Simulation summary

According to DFT (PBE), a (110)-oriented surface of thortveitite-type cadmium diarsenate (5.5 Å film) (remark: doubtful: it includes the strain energy of another functional's geometry) has an E$_{surf}$ of 0.58 J/m2. At the DFT (PBEsol) level, the (110) surface of Al (space group Fm-3m) (7.1 Å film) shows an average DOS within approximately ±0.2 eV of the Fermi level of 0.400 states/eV per atom. According to DFT (PBE), a (10-10)-oriented surface of hcp elemental ruthenium (space group #194) (14.0 Å film) has an electron work function of 4.79 eV. Experimentally, it has a work function of 4.6 eV (single crystal, (10-10) face, recommended from several methods). At the HSE06@PBE level, a (001)-oriented surface of caesium triiodide (space group #62) (15.7 Å film) shows a computed smallest valence-to-conduction band gap at the same k-point of 2.798 eV. As measured, bulk CsI3 (Pnma) has a band gap of 1.79 eV (single crystal). According to DFT (PBE), a (010)-oriented surface of InLa$_6$Mg (space group #8) (9.4 Å film) has a ⟨d$_{NN}$⟩ of 3.379 Å, a vertical distance between the film's topmost and bottommost nuclei of 7.469 Å and a minimum distance between any two atoms of 3.275 Å. At the PBE+D3(BJ) level, the neutral H interstitial in Sn$_2$S$_2$SeTe (space group #156) (36-atom cell) shows a largest displacement of a host atom of 0.256 Å. At the DFT (PBEsol) level, a neutral Hf-on-Ti antisite defect in HfTiCN (space group #160) (28-atom cell, from the pure elements) shows a defect formation energy of -0.14 eV. According to DFT (PBE), a (001)-oriented surface of rock salt rubidium fluoride (17.2 Å film) has a computed VBM–CBM gap of 4.88 eV. As measured, bulk RbF (NaCl structure, Fm-3m) has a band gap of 10.3 eV. According to r2SCAN+rVV10, S substituting for As in Sn$_2$AsPCl$_2$ (space group #6) (25% S) has a computed largest eigenvalue gap in the neighborhood of the Fermi level of 1.595 eV and a computed energy gap between occupied and unoccupied states of 0.000 eV. According to MACE-MPA-0 (machine-learned potential), Al$_3$ScGa$_2$B$_2$N$_8$ (space group #8) has an arithmetic mean of the Voigt and Reuss shear moduli of 104.3 GPa, a polycrystalline Young's modulus (Hill) of 265.2 GPa, a frequency of the highest optical mode at Γ in the computed cell of 798.4 cm⁻¹, a Poisson's ratio ν$_H$ in the Hill approximation of 0.272, a longitudinal wave velocity of the polycrystalline aggregate of 8.936 km/s and a transverse elastic wave velocity in the polycrystal of 5.004 km/s. At the TPSS level, Al$_2$CoRh (space group #123) shows an average DOS within approximately ±0.4 eV of the Fermi level of 0.313 states/eV per atom, a spin polarization ratio near the Fermi energy of 27.54 % and a largest atomic spin magnetic moment of 0.381 μB. At the DFT (r2SCAN) level, a (111)-oriented surface of cubic disilver oxide (space group #224) (8.1 Å film) shows an electron affinity χ of 4.44 eV. At the DFT (PBEsol) level, a (001)-oriented surface of NiPdSi$_2$ (space group #11) (11.7 Å film) shows an E$_{surf}$ of 1.93 J/m2. At the DFT (PBE) level, the (100) surface of Sr2ZrSnO6 (space group I4/m) (5.8 Å film) shows a ⟨d$_{NN}$⟩ of 2.104 Å, a vertical distance between the film's topmost and bottommost nuclei of 4.975 Å and a minimum distance between any two atoms of 1.918 Å. According to DFT (r2SCAN), the (0001) surface of 4H-Ge (space group P63/mmc) (13.3 Å film, hydrogen-capped) has an electron affinity χ of 4.10 eV. According to hybrid DFT (HSE06), a (110)-oriented surface of α-copper indium selenide (10.2 Å film) has an electron affinity χ of 4.18 eV. Experimentally, CuInSe2 (I-42d) has an electron affinity of 4.6 eV. According to PET-OMAD-S (machine-learned potential), Br substituting for Te in InTe (space group Fm-3m) (1 in 16) has a substitution energy of -0.46 eV. At the PBE+D3(BJ) level, a sheet of InSe (space group R3m) (3 layers) shows a directionally averaged hole effective mass (harmonic mean) of 1.518 m_0. At the DFT (r2SCAN) level, Sb substituting for S (site 1 of 4) in Zn3S2Se (space group Cm) (8.33% Sb) shows a lattice parameter a of 14.32 Å, a b lattice parameter of 3.914 Å, a unit-cell parameter c of 9.363 Å, an average nearest-neighbor distance at the 4-coordinate dopant site of 2.566 Å and a volume change per atom of 2.268 %. According to MACE-MPA-0 (machine-learned potential), lutetium orthoniobate (space group #4) has a lowest zone-centre optic mode frequency (negative when imaginary) of 108.7 cm⁻¹. At the optB86b-vdW level, the (0001) surface of WPb2 (space group P6222) (10.2 Å film) shows an electron work function of 4.34 eV. At the HSEsol level, a (10-10)-oriented surface of tin monocarbide (space group #186) (12.3 Å film, hydrogen-capped) shows a computed VBM–CBM gap of 2.48 eV. At the DFT (PBE) level, a (100)-oriented surface of Al$_4$RuMo (space group #65) (9.1 Å film) shows a ⟨d$_{NN}$⟩ of 2.620 Å, a vertical distance between the film's topmost and bottommost nuclei of 6.986 Å and a minimum distance between any two atoms of 2.523 Å. According to HSE03, In substituting for Bi (site 1 of 3) in bismuth monotelluride (space group #164) (1 in 18) has a computed energy gap between occupied and unoccupied states of 0.021 eV.